Computed values

- Mo2S3Se (P2_1/m): r²SCAN computed widest gap near the Fermi level 0.913 eV, computed gap between filled and empty levels 0.913 eV [measured: Mo2S3Se (alloy, P63/mmc): optical gap = 1.79 eV (1 layer, photoluminescence)]